PET-MAD-S 1.6 (machine-learned potential) gives S1 Se5 Zn6 (P3m1) a volume of 22.2 Å³ per atom.
PBE+D3(BJ) gives Be1 Se1 Te1 Zn1 (P3m1) a hole mass (harmonic mean over directions) of 0.334 m_e.
GFN1-xTB (tight binding) gives GaAl3As4 (P-3m1) (-3.6% biaxial strain in the (11-20) plane, other dimensions held) (remark: doubtful: it relaxed to a cell whose proportions differ from the given one's by over 8%) an energy relative to the unstrained cell of 27.06 meV/atom and a mean in-plane stress, positive in tension of -7.837 GPa.
GGA-PBEsol predicts that LaYTi2S6 (Fm-3m) has a volume of 19.8 Å³ per atom.
PET-OMat-S (machine-learned potential) predicts that Bi1 K1 Mg1 (P4/nmm) has a formation energy of -0.46 eV per atom.
PET-MAD-S 1.6 (machine-learned potential) predicts that Mo1 N2 Nb1 (P3̄m1) has an elastic constant C44 of 263.8 GPa, a Poisson's ratio (Hill average) of 0.234, a longitudinal speed of sound in a polycrystal of 8.037 km/s, a transverse speed of sound in a polycrystal of 4.735 km/s and an elastic Debye temperature of 715.2 K.
GGA-PBE gives rock-salt NaF (+1% biaxial strain in the (001) plane) an energy relative to the unstrained cell of 0.763 meV/atom and a mean in-plane stress, positive in tension of 0.953 GPa.
GGA-PBE gives B2 Mn1 V2 (Pnnm) a lattice constant a of 6.956 Å, a lattice constant b of 9.133 Å and a lattice constant c of 2.964 Å.
PBE+U gives F6 Fe1 K2 Ni1 (Pbam) a lattice constant a of 5.805 Å, a lattice constant b of 5.808 Å and a lattice constant c of 8.322 Å.
PBE+rVV10L gives B1 Re3 (Cmcm) a volume of 12.5 Å³ per atom. Measurements on B1 Re3 (Cmcm) find a volume of 12.21 Å³/atom (diffraction).
GGA-PBE predicts that Ca3Ti2SnO9 (Cm) has a formation energy of -2.79 eV per atom.
PBE+D3(BJ) predicts that ordered Mg₀.₅Zn₀.₅Cl₂ (C2/m) has an electron effective mass of 0.47 electron masses.
SevenNet-l3i5 (machine-learned potential) predicts that Si1 Ti1 (Cmmm) has a volume of 14.7 Å³ per atom.
PET-OMAD-S (machine-learned potential) predicts that C1 Nb2 Si1 (Pmmn) (at 4 GPa) has a volume of 13.6 Å³ per atom.
rigid-ion Morse (force field) predicts that ordered Mg₀.₅Zn₀.₅O (R3̄m) (-2% uniaxial strain along [0001]) has an energy relative to the unstrained cell of 3.262 meV/atom and a uniaxial stress, positive in tension of -5.558 GPa.
SCAN predicts that LiSbO2 (P4mm) has a calculated band gap of 1.45 eV.